Simulation summary

Q: What does r2SCAN+rVV10 shifted to the HSE06 gap give for KNaAgCl3 in P2_1/m?
A: The absorption threshold for vertical transitions at α = 1 μm⁻¹ is 4.01 eV, the calculated absorption onset relative to the band gap is 0.09 eV, the absorption threshold for vertical transitions at α = 10 μm⁻¹ is 6.39 eV, the 589 nm absorption coefficient due to k-conserving transitions is 0.00 per μm and the ideal solar conversion efficiency of a 0.5 micron thick PV cell without phonon-assisted absorption is 0.0 %.

Q: What does r2SCAN shifted to the HSE06 gap give for Sr2CdTeO6 in P21/c?
A: The absorption threshold for vertical transitions at α = 1 μm⁻¹ is 4.14 eV, the calculated absorption onset relative to the band gap is 0.61 eV, the absorption threshold for vertical transitions at α = 10 μm⁻¹ is 4.51 eV, the 589 nm absorption coefficient due to k-conserving transitions is 0.00 per μm and the ideal solar conversion efficiency of a 0.5 micron thick PV cell without phonon-assisted absorption is 0.1 %.

Q: What does r2SCAN+U+rVV10 give for FeBrCl2 in Imma?
A: The effective electron mass in the a direction is 4.9 m₀, the conduction-band effective mass along c is 6.8 m₀ and the electron effective mass along b is 29 m₀.

Task: estimate the r2SCAN result for LaPtAu in Imm2.
Answer: mean atomic volume 23.4 A^3/atom

Q: What does r2SCAN+rVV10 give for K3NaCe2S6 in C2/m?
A: The K 3p electron count per atom (filled states) is 6.0, the potassium 3p band centre (filled states only, valence band top at zero) is -12.34 eV, the Ce 5d electron count per atom (filled states) is 2.1, the Ce 4f electron count per atom (filled states) is 1.0, the cerium 4f band centre (filled states only, valence band top at zero) is -0.34 eV and the S 3p electron count per atom (filled states) is 4.8.

Q: What does r2SCAN give for Na3HPo in Pm-3m?
A: The ⟨q_Bader⟩(Na) is 0.83 e, the ⟨q_Bader⟩(H) is -0.84 e and the ⟨q_Bader⟩(Po) is -1.63 e.

Q: What does r2SCAN + spin-orbit coupling give for K2SeCl4 in I4/mmm?
A: The energy separation of the spin-split valence bands is 0.00 meV, the spin-splitting coefficient αVB is 0.00 eV Å, the conduction band spin-splitting energy is 0.00 meV and the conduction band spin splitting parameter αc is 0.00 eV Å.

Q: What does r2SCAN+rVV10 shifted to the HSE06 gap give for HgPSe2S in P-1?
A: The long-wavelength refractive index is 2.68, the electronic dielectric constant is 7.16, the n(589 nm) is 2.93, the optical anisotropy Δn in the long-wavelength limit is 0.446, the birefringence Δn at 589 nm is 0.527 and the absorption threshold for vertical transitions at α = 1 μm⁻¹ is 2.58 eV.

Task: estimate the r2SCAN+U shifted to the HSE06 gap result for ZnFe2O4 in P3m1.
Answer: index of refraction at 589 nm for light polarized perpendicular to the c-axis 2.26 and refractive index nc at 589 nm 2.25
In experiments on ZnFe2O4 (franklinite, Fd-3m), the refractive index is 2.36 (at 589 nm) and the refractive index is 2.36 (at 671 nm, approximate, Li light, natural mineral).

Task: estimate the r2SCAN+U+rVV10 result for CsZnCrCl6 in P312.
Answer: ⟨q_Bader⟩(Cs) 0.90 e, ⟨q_Bader⟩(Zn) 1.23 e, ⟨q_Bader⟩(Cr) 1.67 e and ⟨q_Bader⟩(Cl) -0.63 e

Q: What does r2SCAN give for TiCu8Zn2 in C2/m?
A: The real part of the relative permittivity at 633 nm is -9.2 and the ε″(633 nm) is 33.

Task: estimate the r2SCAN result for NbV5Sb2 in P-4m2.
Answer: calculated energy band gap 0.00 eV

Q: What does r2SCAN+rVV10 give for TlSn2Cl5 in I4/mcm?
A: The ⟨q_Bader⟩(Tl) is 0.78 e, the ⟨q_Bader⟩(Sn) is 1.32 e and the ⟨q_Bader⟩(Cl) is -0.69 e.

Q: What does r2SCAN give for BaAgSi in P2_13?
A: The bare intraband plasma frequency ħω_p is 1.54 eV, the first (lowest) plasmon energy is 1.08 eV, the transparency bandwidth above the plasmon resonance is 0.00 eV, the solar absorptivity of the opaque material is 53 %, the visible light transmittance of a 10 nm film is 25 % and the average interband dielectric loss factor ε″ over the 800–2500 nm band is 22.

Task: estimate the r2SCAN result for elpasolite Cs2NaTbF6.
Answer: conduction-band effective mass 0.46 m₀

Q: What does HSE06 give for SmMn7O12 in Im-3 (remark: 4f moments left out)?
A: The maximum magnitude of the atomic-sphere moment μ(Mn) is 3.51 μB.
Experiment gives SmMn7O12 (monoclinic quadruple perovskite I2/m, C2/m) an ordered moment of 3.27 μB (for Mn, 1.5 K, neutron powder diffraction).